Crystal & Space group & Case & measured & Method & Remark & Result \\
\hline
Ga3P2As & P3m1 & -2.25% biaxial strain in the (0001) plane & - & PET-OMAD-S (machine-learned potential) & - & lattice thermal conductivity (κ$_{xx}$ + κ$_{yy}$ + κ$_{zz}$)/3 at room temperature 34.30 W/(m·K); κ$_{L}$ (⊥ c, 300 K) 36.46 W/(m·K); lattice thermal conductivity parallel to c (300 K) 29.99 W/(m·K); isotopically pure lattice thermal conductivity κ$_{pure}$ at room temperature, averaged over x, y and z 35.36 W/(m·K) \\
Zr3GeO8 & I-42m & - & - & PET-MAD-S 1.6 (machine-learned potential) & - & lattice thermal conductivity (κ$_{xx}$ + κ$_{yy}$ + κ$_{zz}$)/3 at room temperature 4.605 W/(m·K); κ$_{L}$ (⊥ c, 300 K) 5.069 W/(m·K); lattice thermal conductivity parallel to c (300 K) 3.677 W/(m·K); isotopically pure lattice thermal conductivity κ$_{pure}$ at room temperature, averaged over x, y and z 4.638 W/(m·K) \\
tetragonal ZnMgSe$_{2}$ & No. 115 & - & - & DFT-r2SCAN & - & lattice thermal conductivity (κ$_{xx}$ + κ$_{yy}$ + κ$_{zz}$)/3 at room temperature 15.69 W/(m·K); κ$_{L}$ (⊥ c, 300 K) 16.36 W/(m·K); lattice thermal conductivity parallel to c (300 K) 14.34 W/(m·K); isotopically pure lattice thermal conductivity κ$_{pure}$ at room temperature, averaged over x, y and z 16.77 W/(m·K) \\
rhombohedral Ga$_{2}$PAs & No. 166 & - & GaP0.5As0.5 (alloy, F-43m): thermal conductivity 0.14 W/(cm K), or 14 W/(m K) (polycrystal, 273 K, Te-, Se- or Si-doped, n = 2-4e18 cm-3) & PET-OMat-S (machine-learned potential) & - & lattice thermal conductivity (κ$_{xx}$ + κ$_{yy}$ + κ$_{zz}$)/3 at room temperature 21.52 W/(m·K); κ$_{L}$ (⊥ c, 300 K) 22.54 W/(m·K); lattice thermal conductivity parallel to c (300 K) 19.47 W/(m·K); isotopically pure lattice thermal conductivity κ$_{pure}$ at room temperature, averaged over x, y and z 21.99 W/(m·K) \\
trigonal Cd$_{6}$Te$_{5}$Se & No. 157 & - & - & DFT-r2SCAN & - & lattice thermal conductivity (κ$_{xx}$ + κ$_{yy}$ + κ$_{zz}$)/3 at room temperature 4.284 W/(m·K); κ$_{L}$ (⊥ c, 300 K) 4.171 W/(m·K); lattice thermal conductivity parallel to c (300 K) 4.510 W/(m·K); isotopically pure lattice thermal conductivity κ$_{pure}$ at room temperature, averaged over x, y and z 4.329 W/(m·K) \\
zinc-blende CdSe & F-43m & - & CdSe (wurtzite, P63mc): thermal conductivity 0.09 W/(cm K) (300 K) & DFT-PBEsol & - & lattice thermal conductivity (κ$_{xx}$ + κ$_{yy}$ + κ$_{zz}$)/3 at room temperature 8.981 W/(m·K); isotopically pure lattice thermal conductivity κ$_{pure}$ at room temperature, averaged over x, y and z 9.318 W/(m·K) \\
cubic SnZrBa$_{2}$O$_{6}$ & No. 225 & - & - & DFT-r2SCAN & - & lattice thermal conductivity (κ$_{xx}$ + κ$_{yy}$ + κ$_{zz}$)/3 at room temperature 9.019 W/(m·K); isotopically pure lattice thermal conductivity κ$_{pure}$ at room temperature, averaged over x, y and z 9.136 W/(m·K) \\
tetragonal CdMgS$_{2}$ & No. 122 & - & - & PET-OMAD-S (machine-learned potential) & - & lattice thermal conductivity (κ$_{xx}$ + κ$_{yy}$ + κ$_{zz}$)/3 at room temperature 7.484 W/(m·K); κ$_{L}$ (⊥ c, 300 K) 7.387 W/(m·K); lattice thermal conductivity parallel to c (300 K) 7.679 W/(m·K); isotopically pure lattice thermal conductivity κ$_{pure}$ at room temperature, averaged over x, y and z 7.647 W/(m·K) \\
zinc-blende ZnS & - & - & thermal conductivity 27 W/(m K) (m-ZnS grade) & PET-MAD-S 1.6 (machine-learned potential) & - & lattice thermal conductivity (κ$_{xx}$ + κ$_{yy}$ + κ$_{zz}$)/3 at room temperature 44.38 W/(m·K); isotopically pure lattice thermal conductivity κ$_{pure}$ at room temperature, averaged over x, y and z 51.56 W/(m·K) \\
wurtzite beryllium oxide & No. 186 & -2.25% strain applied along the [0001] axis & unstrained BeO (P63mc): thermal conductivity 240 W/(m K) (99.5% pure ceramic), thermal conductivity 2.2 W/(cm K) (ceramic, 99.5% BeO); unstrained BeO (bromellite, P63mc): thermal conductivity 370 W/(m K) (in the basal plane) & PET-OMAD-S (machine-learned potential) & - & lattice thermal conductivity (κ$_{xx}$ + κ$_{yy}$ + κ$_{zz}$)/3 at room temperature 344.9 W/(m·K); κ$_{L}$ (⊥ c, 300 K) 341.3 W/(m·K); lattice thermal conductivity parallel to c (300 K) 352.1 W/(m·K); isotopically pure lattice thermal conductivity κ$_{pure}$ at room temperature, averaged over x, y and z 351.2 W/(m·K) \\
monoclinic Al$_{2}$InP$_{2}$Sb & No. 8 & +2.4% strain applied along the [100] axis & - & PET-OMat-S (machine-learned potential) & - & lattice thermal conductivity (κ$_{xx}$ + κ$_{yy}$ + κ$_{zz}$)/3 at room temperature 16.48 W/(m·K); isotopically pure lattice thermal conductivity κ$_{pure}$ at room temperature, averaged over x, y and z 16.59 W/(m·K) \\
dolomite MgCaC$_{2}$O$_{6}$ & No. 148 & +0.5% strain applied along the [0001] axis & MgCaC2O6 (R-3): thermal conductivity 5.1 W/(m K) (polycrystal, 308 K, measured on a machined disk); unstrained MgCaC2O6 (dolomite, R-3): thermal conductivity 4.7 W/(m K) (single crystal, in the basal plane, 298 K), thermal conductivity 4.3 W/(m K) (single crystal, along c, 298 K) & PET-OMAD-S (machine-learned potential) & - & lattice thermal conductivity (κ$_{xx}$ + κ$_{yy}$ + κ$_{zz}$)/3 at room temperature 5.851 W/(m·K); κ$_{L}$ (⊥ c, 300 K) 6.056 W/(m·K); lattice thermal conductivity parallel to c (300 K) 5.441 W/(m·K); isotopically pure lattice thermal conductivity κ$_{pure}$ at room temperature, averaged over x, y and z 5.882 W/(m·K) \\
rhombohedral Ga$_{3}$BAs$_{4}$ & No. 160 & - & - & PET-OMat-S (machine-learned potential) & - & lattice thermal conductivity (κ$_{xx}$ + κ$_{yy}$ + κ$_{zz}$)/3 at room temperature 13.11 W/(m·K); κ$_{L}$ (⊥ c, 300 K) 13.53 W/(m·K); isotopically pure lattice thermal conductivity κ$_{pure}$ at room temperature, averaged over x, y and z 13.30 W/(m·K) \\
tetragonal ZnMg$_{2}$N$_{2}$ & No. 139 & +2% strain applied along the [100] axis & - & DFT-r2SCAN & - & lattice thermal conductivity (κ$_{xx}$ + κ$_{yy}$ + κ$_{zz}$)/3 at room temperature 15.06 W/(m·K); κ$_{L}$ (⊥ c, 300 K) 12.58 W/(m·K); lattice thermal conductivity parallel to c (300 K) 20.03 W/(m·K); isotopically pure lattice thermal conductivity κ$_{pure}$ at room temperature, averaged over x, y and z 15.96 W/(m·K) \\
orthorhombic SnSiO$_{4}$ & No. 65 & P = 10 GPa & - & PET-OMat-S+D3(BJ) (machine-learned potential) & - & lattice thermal conductivity (κ$_{xx}$ + κ$_{yy}$ + κ$_{zz}$)/3 at room temperature 35.94 W/(m·K); isotopically pure lattice thermal conductivity κ$_{pure}$ at room temperature, averaged over x, y and z 37.56 W/(m·K) \\
orthorhombic Al$_{2}$ScN$_{3}$ & No. 36 & - & - & PET-OMAD-S+D3(BJ) (machine-learned potential) & - & lattice thermal conductivity (κ$_{xx}$ + κ$_{yy}$ + κ$_{zz}$)/3 at room temperature 58.04 W/(m·K); isotopically pure lattice thermal conductivity κ$_{pure}$ at room temperature, averaged over x, y and z 58.07 W/(m·K) \\
AgAlSe2 & P-4m2 & +1.5% biaxial strain in the (001) plane & - & DFT-r2SCAN & doubtful: two programs disagree under PBEsol & lattice thermal conductivity (κ$_{xx}$ + κ$_{yy}$ + κ$_{zz}$)/3 at room temperature 1.841 W/(m·K); κ$_{L}$ (⊥ c, 300 K) 2.218 W/(m·K); isotopically pure lattice thermal conductivity κ$_{pure}$ at room temperature, averaged over x, y and z 1.851 W/(m·K) \\
tetragonal CdZnTe$_{2}$ & No. 115 & (4,4) superlattice & Cd0.5Zn0.5Te (alloy, F-43m): thermal conductivity 2.473 W/(m K) (295 K, photopyroelectric diffusivity and effusivity) & PET-OMat-S (machine-learned potential) & - & lattice thermal conductivity (κ$_{xx}$ + κ$_{yy}$ + κ$_{zz}$)/3 at room temperature 3.727 W/(m·K); κ$_{L}$ (⊥ c, 300 K) 4.141 W/(m·K); lattice thermal conductivity parallel to c (300 K) 2.897 W/(m·K); isotopically pure lattice thermal conductivity κ$_{pure}$ at room temperature, averaged over x, y and z 3.798 W/(m·K) \\
gamma-magnesium orthosilicate & - & - & Mg2SiO4 (forsterite, Pnma): thermal conductivity 3.3 W/(m K) (ceramic) & DFT-PBEsol & - & lattice thermal conductivity (κ$_{xx}$ + κ$_{yy}$ + κ$_{zz}$)/3 at room temperature 32.27 W/(m·K); isotopically pure lattice thermal conductivity κ$_{pure}$ at room temperature, averaged over x, y and z 33.23 W/(m·K) \\
BC8 silicon & - & ε$_{biax}$ = -1% in the (001) plane & unstrained Si (Ia-3): thermal conductivity 20 W/(m K) (polycrystal, 300 K, measured total) & PET-OMat-S (machine-learned potential) & metallic, and in good metals electrons carry most of the heat; the lattice part leaves out scattering by electrons, so may be too high & lattice thermal conductivity (κ$_{xx}$ + κ$_{yy}$ + κ$_{zz}$)/3 at room temperature 24.77 W/(m·K); isotopically pure lattice thermal conductivity κ$_{pure}$ at room temperature, averaged over x, y and z 25.37 W/(m·K) \\
rhombohedral Zn$_{4}$HgSSe$_{4}$ & No. 160 & - & - & DFT-PBEsol & doubtful & lattice thermal conductivity (κ$_{xx}$ + κ$_{yy}$ + κ$_{zz}$)/3 at room temperature 1.438 W/(m·K); κ$_{L}$ (⊥ c, 300 K) 1.938 W/(m·K); isotopically pure lattice thermal conductivity κ$_{pure}$ at room temperature, averaged over x, y and z 1.478 W/(m·K) \\
tetragonal PNO & No. 81 & - & - & PET-OMAD-S (machine-learned potential) & - & lattice thermal conductivity (κ$_{xx}$ + κ$_{yy}$ + κ$_{zz}$)/3 at room temperature 29.87 W/(m·K); κ$_{L}$ (⊥ c, 300 K) 34.02 W/(m·K); lattice thermal conductivity parallel to c (300 K) 21.55 W/(m·K); isotopically pure lattice thermal conductivity κ$_{pure}$ at room temperature, averaged over x, y and z 29.89 W/(m·K) \\
tetragonal Mg$_{2}$Na$_{2}$AsSb & No. 99 & - & - & PET-MAD-S 1.6 (machine-learned potential) & doubtful & lattice thermal conductivity (κ$_{xx}$ + κ$_{yy}$ + κ$_{zz}$)/3 at room temperature 1.628 W/(m·K); κ$_{L}$ (⊥ c, 300 K) 1.927 W/(m·K); lattice thermal conductivity parallel to c (300 K) 1.028 W/(m·K); isotopically pure lattice thermal conductivity κ$_{pure}$ at room temperature, averaged over x, y and z 1.656 W/(m·K) \\
trigonal ZnMgO$_{2}$ & No. 156 & (4,4) superlattice & - & PET-MAD-S 1.6 (machine-learned potential) & - & lattice thermal conductivity (κ$_{xx}$ + κ$_{yy}$ + κ$_{zz}$)/3 at room temperature 31.31 W/(m·K); κ$_{L}$ (⊥ c, 300 K) 39.98 W/(m·K); lattice thermal conductivity parallel to c (300 K) 13.96 W/(m·K); isotopically pure lattice thermal conductivity κ$_{pure}$ at room temperature, averaged over x, y and z 34.19 W/(m·K) \\
half-Heusler titanium cobalt antimonide & - & -2% strain applied along the [110] axis & unstrained TiCoSb (F-43m): thermal conductivity 12 W/(m K) (300 K) & PET-OMAD-S (machine-learned potential) & - & lattice thermal conductivity (κ$_{xx}$ + κ$_{yy}$ + κ$_{zz}$)/3 at room temperature 18.94 W/(m·K); isotopically pure lattice thermal conductivity κ$_{pure}$ at room temperature, averaged over x, y and z 19.29 W/(m·K) \\
tetragonal Al$_{3}$GaN$_{4}$ & No. 115 & - & - & PET-OMat-S (machine-learned potential) & - & lattice thermal conductivity (κ$_{xx}$ + κ$_{yy}$ + κ$_{zz}$)/3 at room temperature 107.2 W/(m·K); κ$_{L}$ (⊥ c, 300 K) 127.3 W/(m·K); lattice thermal conductivity parallel to c (300 K) 66.92 W/(m·K); isotopically pure lattice thermal conductivity κ$_{pure}$ at room temperature, averaged over x, y and z 111.2 W/(m·K) \\
orthorhombic AlIn$_{3}$Sb$_{4}$ & No. 25 & - & - & PET-OMat-S (machine-learned potential) & - & lattice thermal conductivity (κ$_{xx}$ + κ$_{yy}$ + κ$_{zz}$)/3 at room temperature 8.744 W/(m·K); isotopically pure lattice thermal conductivity κ$_{pure}$ at room temperature, averaged over x, y and z 8.783 W/(m·K) \\
GaAl4N5 & I4/m & at 16 GPa & - & DFT-r2SCAN & doubtful: two programs disagree under PBEsol & lattice thermal conductivity (κ$_{xx}$ + κ$_{yy}$ + κ$_{zz}$)/3 at room temperature 50.07 W/(m·K); lattice thermal conductivity parallel to c (300 K) 50.25 W/(m·K); isotopically pure lattice thermal conductivity κ$_{pure}$ at room temperature, averaged over x, y and z 50.63 W/(m·K) \\
SnHf3O8 & Immm & - & - & DFT-r2SCAN & doubtful: two programs disagree under PBEsol & lattice thermal conductivity (κ$_{xx}$ + κ$_{yy}$ + κ$_{zz}$)/3 at room temperature 21.07 W/(m·K); isotopically pure lattice thermal conductivity κ$_{pure}$ at room temperature, averaged over x, y and z 21.27 W/(m·K) \\
vacancy-ordered double perovskite Cs2PbCl6 & Fm-3m & - & - & PET-MAD-S 1.6 (machine-learned potential) & - & lattice thermal conductivity (κ$_{xx}$ + κ$_{yy}$ + κ$_{zz}$)/3 at room temperature 0.386 W/(m·K); isotopically pure lattice thermal conductivity κ$_{pure}$ at room temperature, averaged over x, y and z 0.389 W/(m·K) \\
orthorhombic HgCd$_{3}$SeTe$_{3}$ & No. 25 & - & - & PET-OMAD-S (machine-learned potential) & - & lattice thermal conductivity (κ$_{xx}$ + κ$_{yy}$ + κ$_{zz}$)/3 at room temperature 1.335 W/(m·K); isotopically pure lattice thermal conductivity κ$_{pure}$ at room temperature, averaged over x, y and z 1.339 W/(m·K) \\
Ta2O5 & Pmmn & +2% uniaxial strain along [001] & Ta2O5 (phase not stated): thermal conductivity 0.2 W/(m K) (thin film coating, photothermal displacement) & DFT-PBEsol & doubtful: two programs disagree under PBEsol & lattice thermal conductivity (κ$_{xx}$ + κ$_{yy}$ + κ$_{zz}$)/3 at room temperature 12.73 W/(m·K); isotopically pure lattice thermal conductivity κ$_{pure}$ at room temperature, averaged over x, y and z 12.73 W/(m·K) \\